[DFT (PBE)] Ga3Al3PAs5 (space group P3m1), Sn at the As position (Sn_As) (site 5 of 5), doped with 6.67% tin (remark: doubtful: the moment doesn't fit the electron count, so bands are partly filled on this k-mesh): total magnetic moment per cell = 0.556 μ_B, largest on-site spin moment = 0.107 μ_B
[r2SCAN+rVV10] Mg4SnGeSi2N8 (space group P1), neutral Mg vacancy (V_Mg) (site 2 of 4), 32-atom host supercell, chemical potentials taken from the elemental phases (remark: doubtful: it includes the strain energy of another functional's geometry): defect formation energy = 7.07 eV
[DFT (PBEsol)] MgCd2ZnS4 (space group Cm), (010) surface, 4.0 Å film: IP = 6.34 eV
[DFT (PBE)] Cs2CdF4(001) slab (space group I4/mmm), d_slab = 14.9 Å: electron affinity χ = 1.50 eV
[PW91] B1 tantalum carbide: computed bandgap = 0.00 eV
[DFT (PBE)] SnGeSi10 (space group Cm): E_form = 0.05 eV atom⁻¹
[DFT (LDA)] PbSnO2 (space group Pmm2): computed lowest direct bandgap = 1.592 eV
[MS2] fcc aluminum(001) slab, d_slab = 4.0 Å (remark: doubtful: it includes the strain energy of another functional's geometry): surface energy γ = 1.16 J/m2 [measured: Al (Fm-3m): mean surface energy 1.14 J/m² (in ultra high vacuum or helium)]
[DFT (PBE)] InGaAlN3 (space group Cm): average volume per atom = 12.9 Å³/atom
[vdW-DF-C09] CoCuSi4 (space group R-3m), Pd substituting for Cu, 1 in 4 (remark: doubtful: it includes the strain energy of another functional's geometry): substitution energy E_sub = -1.03 eV
[DFT (PBE)] W2Ta (space group P-3m1): near-Fermi-level density of states (DOS, window half-width ≈ 0.4 eV) = 0.469 states/eV per atom
[DFT (PBEsol)] yttrium orthoaluminate (YAlO3) (space group Imma): average volume per atom = 10.1 Å³/atom [measured: YAlO3 (P63/mmc): volume 12.34 Å³/atom (diffraction)]
[DFT (LDA)] ZnCdTe2 (space group P-4m2): average volume per atom = 30.0 Å³/atom
[DFT (PBEsol)] rock-salt AgCl (space group Fm-3m): average volume per atom = 20.2 Å³/atom [measured: volume 21.33 Å³/atom (diffraction)]
[MACE-MPA-0+D3(BJ) (machine-learned potential)] Ga5AlAs6 (space group C222): average volume per atom = 22.8 Å³/atom
[PBEsol+D3(BJ)] Al2CS(11-20) slab (space group R3m), d_slab = 6.9 Å (remark: doubtful: it includes the strain energy of another functional's geometry): surface energy γ = 1.58 J/m2
[DFT (PBE)] Sb2InP3 (space group P-6m2): near-Fermi-level density of states (DOS, window half-width ≈ 0.2 eV) = 0.369 states/eV per atom
[DFT (r2SCAN)] HfW2Ti5C8 (space group C2/m), neutral Ti vacancy (V_Ti) (site 3 of 3), 32-atom host supercell, chemical potentials taken from the elemental phases: defect formation energy = 8.24 eV
[DFT (PBE)] ZrPtS2Se2, I at the S position (I_S) (next to 1 Pt and 2 Zr) in a sheet, doped with 8.33% iodine (remark: doubtful): IP = 5.47 eV
[PET-OMat-S (machine-learned potential)] Pb6S5Se(100) slab (space group C2/m), d_slab = 12.6 Å: surface energy γ = 0.29 J/m2
[HSEsol] Ga4B2Sb5P (space group P1) (remark: doubtful: it includes the strain energy of another functional's geometry): ΔE_mix vs. Cc Ga2BP3 and Cc Ga2BSb3 = 46.04 meV atom⁻¹
[r2SCAN+D3(BJ)] W2Mo2S7Se (space group P3m1), neutral W vacancy (V_W) (next to 3 S and 3 Se), 36 atoms per supercell: computed highest occupied to lowest unoccupied eigenvalue gap = 0.000 eV
[revPBE] ZrSn2S6, sheet: electron affinity χ = 5.62 eV
[revPBE] Ba2ZrRuO6 (space group Fm-3m): near-Fermi-level density of states (DOS, window half-width ≈ 0.4 eV) = 0.292 states/eV per atom, near-E_F spin polarization = -70.13 %, largest on-site spin moment = 1.355 μ_B
[DFT (PBE)] ZrNb5CN5 (space group P3m1): near-Fermi-level density of states (DOS, window half-width ≈ 0.4 eV) = 0.298 states/eV per atom
[DFT (PBE)] Co6MoSi6(10-11) slab (space group P6/mmm), d_slab = 11.0 Å: near-Fermi-level density of states (DOS, window half-width ≈ 0.2 eV) = 0.757 states/eV per atom
[DFT (PBE)] Na3Ag2Cl5(100) slab (space group C2/m), d_slab = 17.2 Å: surface energy γ = 0.37 J/m2
[DFT (PBE)] In2Hf2O7 (space group C2/m): average volume per atom = 15.5 Å³/atom
[DFT (PBE)] Mo (space group Im-3m), (111) surface, 7.3 Å film: work function Φ = 4.09 eV [measured: work function 4.36 eV (bcc, single crystal, (111) face)]
[DFT (r2SCAN)] TlAs(110) slab (space group F-43m), d_slab = 11.2 Å (remark: doubtful: it includes the strain energy of another functional's geometry): surface energy γ = 0.38 J/m2
[DFT (PBEsol)] Ag2LiCl2Br(11-20) slab (space group P3m1), d_slab = 7.7 Å: average nearest-neighbour interatomic distance = 2.435 Å, slab thickness d between the centres of the outermost atoms = 7.735 Å, shortest interatomic distance d_min = 2.267 Å
[MACE-MPA-0 (machine-learned potential)] SiAl2 (space group P-3m1): E_form = 0.16 eV atom⁻¹